First-principles data

[PET-OMat-S (machine-learned potential)] FeMn₂As in No. 216: polycrystalline longitudinal sound velocity = 5.768 km/s, aggregate shear-wave velocity VS = 2.934 km/s, θD from elastic constants = 431.6 K
[PET-OMat-S (machine-learned potential)] PtRhGe in No. 216: polycrystalline longitudinal sound velocity = 4.577 km/s, aggregate shear-wave velocity VS = 2.285 km/s, θD from elastic constants = 301.1 K
[GGA-PBEsol] Li2TlAsSeS3 in Cm: polycrystalline longitudinal sound velocity = 3.292 km/s, aggregate shear-wave velocity VS = 1.768 km/s, θD from elastic constants = 208.8 K
[GGA-PBEsol] ordered ZnTe₀.₂₅S₀.₂₅Se₀.₅ in No. 6: polycrystalline longitudinal sound velocity = 4.348 km/s, aggregate shear-wave velocity VS = 2.295 km/s, θD from elastic constants = 268.9 K
[GGA-PBEsol] Al₅Co₆Ta in No. 65: polycrystalline longitudinal sound velocity = 6.436 km/s, aggregate shear-wave velocity VS = 3.493 km/s, θD from elastic constants = 509.6 K
[GGA-PBEsol] normal spinel Ga₂MgO₄: polycrystalline longitudinal sound velocity = 7.362 km/s, aggregate shear-wave velocity VS = 3.879 km/s, θD from elastic constants = 590.6 K
[GGA-PBEsol] RhNiCu2 in I-4m2: polycrystalline longitudinal sound velocity = 5.509 km/s, aggregate shear-wave velocity VS = 2.718 km/s, θD from elastic constants = 399.6 K
[optB86b-vdW] AlN in F-43m: polycrystalline longitudinal sound velocity = 10.59 km/s, aggregate shear-wave velocity VS = 6.151 km/s, θD from elastic constants = 925.9 K [observed: AlN (P63mc): longitudinal speed of sound 10800 m/s, transverse speed of sound 6.396 km/s (single crystal, average of measured single-crystal elastic constants), Debye temperature 967 K (from elastic constants, from the measured elastic constants of Gerlich)]
[r²SCAN] ordered Si₀.₅Ge₀.₅C in No. 31: polycrystalline longitudinal sound velocity = 9.306 km/s, aggregate shear-wave velocity VS = 5.692 km/s, θD from elastic constants = 826.2 K
[MACE-MPA-0 (machine-learned potential)] VWCr2 in Fm-3m: polycrystalline longitudinal sound velocity = 6.558 km/s, aggregate shear-wave velocity VS = 3.093 km/s, θD from elastic constants = 437.7 K
[r²SCAN] RaTe in Fm-3m: polycrystalline longitudinal sound velocity = 2.864 km/s, aggregate shear-wave velocity VS = 1.628 km/s, θD from elastic constants = 148.3 K
[PET-OMAD-S (machine-learned potential)] AuPdYMg in No. 216: polycrystalline longitudinal sound velocity = 3.640 km/s, aggregate shear-wave velocity VS = 1.513 km/s, θD from elastic constants = 190.3 K
[GGA-PBEsol] Rh₃Fe₅ in No. 229: polycrystalline longitudinal sound velocity = 6.014 km/s, aggregate shear-wave velocity VS = 3.185 km/s, θD from elastic constants = 454.6 K
[GGA-PBEsol] Sn₄YLa₃ in No. 8: polycrystalline longitudinal sound velocity = 3.980 km/s, aggregate shear-wave velocity VS = 2.195 km/s, θD from elastic constants = 234.6 K
[GAM] ordered In₀.₂₅Al₀.₇₅P₀.₇₅Sb₀.₂₅ in No. 6: polycrystalline longitudinal sound velocity = 5.785 km/s, aggregate shear-wave velocity VS = 3.396 km/s, θD from elastic constants = 387.7 K
[GGA-PBEsol] GaIn₂P₂As in No. 8: polycrystalline longitudinal sound velocity = 4.804 km/s, aggregate shear-wave velocity VS = 2.664 km/s, θD from elastic constants = 304.8 K
[GGA-PBEsol] Mg2CdY3Cu3 in Amm2: polycrystalline longitudinal sound velocity = 4.359 km/s, aggregate shear-wave velocity VS = 2.196 km/s, θD from elastic constants = 268.3 K
[GGA-PBEsol] Ag₆Nb₂Ta in No. 166: polycrystalline longitudinal sound velocity = 4.791 km/s, aggregate shear-wave velocity VS = 2.503 km/s, θD from elastic constants = 326.4 K
[GFN1-xTB (tight binding)] SnSi2N4 in P21/m (remark: doubtful: it relaxed to a cell whose proportions differ from the given one's by over 8%): polycrystalline longitudinal sound velocity = 6.387 km/s, aggregate shear-wave velocity VS = 3.478 km/s, θD from elastic constants = 501.4 K
[r²SCAN] ordered In₀.₂₅Al₀.₂₅Ga₀.₅As₀.₅Sb₀.₅ in No. 8: polycrystalline longitudinal sound velocity = 4.493 km/s, aggregate shear-wave velocity VS = 2.571 km/s, θD from elastic constants = 282.7 K
[r²SCAN] GaAlInP₂As in No. 5: polycrystalline longitudinal sound velocity = 5.647 km/s, aggregate shear-wave velocity VS = 3.202 km/s, θD from elastic constants = 373.4 K
[PET-MAD-S 1.6 (machine-learned potential)] VMo in Pm-3m: polycrystalline longitudinal sound velocity = 5.511 km/s, aggregate shear-wave velocity VS = 2.764 km/s, θD from elastic constants = 378.7 K
[HSE] Al₄AgMgBa₂ in No. 12: polycrystalline longitudinal sound velocity = 4.295 km/s, aggregate shear-wave velocity VS = 2.481 km/s, θD from elastic constants = 268.1 K
[GGA-PBEsol] AgZnRh₄Sc₂B in No. 107: polycrystalline longitudinal sound velocity = 5.316 km/s, aggregate shear-wave velocity VS = 2.537 km/s, θD from elastic constants = 350.6 K
[GGA-PBEsol] Al₂Cu₂Pt₃Pd in No. 42: polycrystalline longitudinal sound velocity = 4.877 km/s, aggregate shear-wave velocity VS = 2.458 km/s, θD from elastic constants = 344.1 K
[GGA-PBEsol] Pt4ZnAu3 in Fmm2: polycrystalline longitudinal sound velocity = 3.790 km/s, aggregate shear-wave velocity VS = 1.521 km/s, θD from elastic constants = 205.4 K
[GGA-PBEsol] Sc₂LuRb₃Po₆ in No. 12 (remark: doubtful: it relaxed to a cell whose proportions differ from the given one's by over 8%): polycrystalline longitudinal sound velocity = 2.704 km/s, aggregate shear-wave velocity VS = 1.547 km/s, θD from elastic constants = 154.8 K
[r²SCAN] Bi₂Mn₂Ba in No. 11 (remark: not the ground state): polycrystalline longitudinal sound velocity = 2.955 km/s, aggregate shear-wave velocity VS = 1.657 km/s, θD from elastic constants = 177.0 K [observed: Bi2Mn2Ba (ThCr2Si2-type tetragonal, I4/mmm): Debye temperature 165 K (single crystal, calorimetric, relaxation calorimetry)]
[GGA-PBEsol] NiPdCo₂ in No. 187: polycrystalline longitudinal sound velocity = 5.965 km/s, aggregate shear-wave velocity VS = 3.178 km/s, θD from elastic constants = 466.0 K
[HSE] NbMo3Al4 in I4mm: polycrystalline longitudinal sound velocity = 6.763 km/s, aggregate shear-wave velocity VS = 3.799 km/s, θD from elastic constants = 503.6 K
[GGA-PBEsol] HfNbZr2Ti4As4 in Amm2: polycrystalline longitudinal sound velocity = 5.699 km/s, aggregate shear-wave velocity VS = 3.050 km/s, θD from elastic constants = 396.4 K
[GGA-PBEsol] ordered LiHf₀.₇₅Ti₀.₂₅RhPb in No. 215: polycrystalline longitudinal sound velocity = 4.213 km/s, aggregate shear-wave velocity VS = 2.211 km/s, θD from elastic constants = 289.0 K